compound  space group  case  functional  theoretical band gap [eV]  experimental value
HgI  P63mc  -  rSCAN  0.00  HgI (I4/mmm): band gap 2.37 eV (at 300 K, by optical absorption, on a single crystal)
YMnCo  Imma  +2% biaxial strain in the (001) plane  vdW-DF-C09  0.00  -
PtCu₄Al₂  R3m  -  TPSS  0.00  -
In₂NBr  R3m  -  HSE06@PBE  1.35  -
zinc manganese oxide  Imma  -0.5% biaxial strain in the (001) plane  DFT-LDA  0.00  ZnMn2O4 (spinel, I41/amd): band gap 1.7 eV (p-type)
Zn₄SnSiO₈  I4̄  on the lattice of Zn4GeSiO8  PBE0@PBE  4.58  -
ScInSi₂O₇  C2  +2% biaxial strain in the (001) plane, other dimensions held  DFT-LDA  3.20  -
rosiaite-type strontium metaantimonate  -  -  PBE0@PBE  5.21  band gap 5.0 eV (powder, optical)
cadmium(II) telluride  -  -  HSE06@PBE  1.35  band gap 1.44 eV (β, 300 K)
tetragonal perovskite lead(II) titanate  -  +3% biaxial strain in the (110) plane, other dimensions held  GGA-PBE  1.67  -
HfZrNb₂Si₄  Pmmm  -  GGA-PBEsol  0.00  -
cubic perovskite BaMoO3  Pm-3m  at 20 GPa  PW91+U  0.00  -
Pb₃Ti₂SnO₉  P4mm  -2% biaxial strain in the (100) plane  GGA-PBE  1.46  -
BiInGa₂O₆  R3  -  HSE  3.09  -
KBiZr₂O₆  Fm3̄m  -  HSEsol  1.89  -
La₃TaO₇  Cmmm  -0.5% biaxial strain in the (001) plane  HSE06@PBE  5.27  unstrained La3TaO7 (orthorhombic weberite, Cmcm): band gap 4.6 eV
HfSnS₃Se  P3m1  +1.2% uniaxial strain along [1-100]  rev-vdW-DF2  0.48  -
cesium strontium chloride  Cmcm  -  HSE06@PBE  6.82  -
LaLuY₂O₆  P3m1  -2.25% biaxial strain in the (0001) plane, other dimensions held  PW91  3.80  -
TaWCo₄  F4̄3m  spins alternating (001) planes  PW91  0.00  -
CSi₉  Cm  -2.4% uniaxial strain along [001]  PW91  0.00  -
WMoS4  P-6m2  +1% uniaxial strain along [1-100]  GW (G₀W₀@PBE)  1.28  unstrained WMoS4 (alloy, P63/mmc): band gap 1.4 eV (photoluminescence at ambient conditions)
InNaO  P4/mmm  -  PBE+D4  0.00  -
HfSi₅N₈  Pm  +2.4% biaxial strain in the (001) plane  HSE06@PBE  4.38  -
tantalum(IV) carbide  P3m1  at 4 GPa  GGA-PBE  0.00  -
WO3  P-421m  -  HSE06@PBE  2.90  WO3 (P21/c): band gap 2.7 eV (indirect)
Ge₂Sc₂Te₅  P3̄m1  -  r²SCAN  0.78  -
Ir₂CoPtAl₄  Cmmm  -  r2SCAN+rVV10  0.00  -
GeSi₅  P3m1  at 3 GPa  HSE06@PBE  1.07  -
pyrochlore lanthanum dititanate  Fd3̄m  -1% biaxial strain in the (001) plane  HSE  4.46  unstrained La2Ti2O7 (P21): optical gap 4.0 eV
Li₂TaNbO₆  R3  +2.4% biaxial strain in the (0001) plane  GGA-PBE  4.04  -
BePdF₆  R3̄  -3.6% biaxial strain in the (0001) plane  GW (G₀W₀@PBE)  3.78  -